Calculated properties

- carbon nitride imide (HC2N3): DFT-HSE06 calculated min. direct gap 6.484 eV
- Ba3Au4 (space group No. 148), Pt_Au center (site 1 of 3), 1 in 16: vdW-DF3-opt1 electronic density of states near the Fermi level (within about 0.4 eV) 0.517 states/eV per atom
- In3GaAl2P6 (space group Pm), neutral Al-on-P antisite (site 3 of 6), 24-atom cell, from the pure elements: PET-OMAD-S (machine-learned potential) formation energy E_f 3.30 eV
- SrZn2Ge2 (space group No. 129), (100)-oriented surface, 8.7 Å film: DFT-PBEsol electronic density of states near the Fermi level (within about 0.2 eV) 0.320 states/eV per atom
- Cu2In2TeS3 (space group C2): DFT-HSE06 calculated E_gap 1.19 eV
- Rb2MgCl2Br2 (space group No. 139), (001)-oriented surface, 8.4 Å film: SCAN VBM depth below vacuum 6.37 eV
- HfGa2 (space group No. 65): MACE-MPA-0 (machine-learned potential) V/N 17.6 Å³ per atom; vs experimental value: HfGa2 (I41/amd): volume 17.36 Å³/atom (diffraction)
- HgZn3S4 (space group No. 31), In_Zn center (site 1 of 2), 1 in 12: DFT-r2SCAN calculated widest band gap in the vicinity of the Fermi level 1.544 eV, calculated energy gap between occupied and unoccupied states 0.000 eV
- La3Ni4Si2 (space group C2/m), (010) surface, 4.0 Å film: DFT-PBEsol electronic density of states near the Fermi level (within about 0.2 eV) 0.859 states/eV per atom
- Cs5CuBi2 (space group No. 166), neutral V_Bi center, 32-atom cell: DFT-PBEsol (remark: doubtful) total spin moment ms of the cell 0.492 Bohr magnetons, highest spin moment of any atom 0.019 Bohr magnetons
- Sb2Se2Te (space group No. 166): HLE17 calculated widest band gap in the vicinity of the Fermi level 0.713 eV, calculated energy gap between occupied and unoccupied states 0.713 eV
- SrNiF4, film, in (010) orientation,, about 7 Å thick (on the ordered crystal's own axes), with Br for the outermost F: BEEF-vdW VBM depth below vacuum 6.94 eV
- PdGeS2Te (space group No. 12): vdW-DF-cx hole effective mass mh* harmonically averaged over directions 0.569 m_0
- NaOsOCl4 (space group No. 12), freestanding sheet, 1 layer: HSE06+D3(BJ) (remark: doubtful: this k-mesh is coarse for a metal) vacuum work function 7.14 eV
- RhCo2 (space group No. 129), (001)-oriented surface, 10.4 Å film: DFT-PBEsol electronic density of states near the Fermi level (within about 0.2 eV) 1.496 states/eV per atom, DOS spin polarization near EF -37.48 %, highest spin moment of any atom 1.806 Bohr magnetons
- YRuIrSi2 (space group No. 119): TM electronic density of states near the Fermi level (within about 0.4 eV) 0.343 states/eV per atom
- zincblende gallium nitride (space group No. 216), B_Ga center, 1 in 16: DFT-HSE06 calculated widest band gap in the vicinity of the Fermi level 3.189 eV, calculated energy gap between occupied and unoccupied states 3.189 eV; vs experimental value: undoped GaN (zincblende, F-43m): band gap 3.23 eV (direct, modulated photoreflectance)
- Sb6Se4Te5 (space group No. 2): DFT (LDA) calculated energy gap between occupied and unoccupied states 0.000 eV
- Sn3GeS4Se2Te2 (space group No. 8): r²SCAN+D3(BJ) average bond length from Ge to its 6 closest atoms 2.791 Å, average bond length from Sn to its 6 closest atoms 2.695 Å
- NbMo15 (space group No. 221), neutral V_Mo center (site 3 of 4), 32-atom cell, Mo-rich: DFT-HSE06 (remark: doubtful: it includes the strain energy of another functional's geometry) formation energy E_f 4.13 eV
- Y8SiTe3Se3 (space group No. 166), neutral Te_Se center, 30-atom cell, from the pure elements: MACE-MPA-0 (machine-learned potential) formation energy E_f 1.11 eV
- NH4At (space group No. 215): SG4 me* 0.22 m_0
- germanium dioxide (GeO2) (space group No. 62): DFT-PBEsol (remark: doubtful: it relaxed to a cell whose proportions differ from the given one's by over 8%) V/N 12.1 Å³ per atom; vs experimental value: GeO2 (P42/mnm): volume 9.26 Å³/atom (diffraction)
- barium titanium selenide (BaTiSe3) (space group No. 156): DFT (LDA) (remark: doubtful: it includes the strain energy of another functional's geometry) E_f -1.25 eV/atom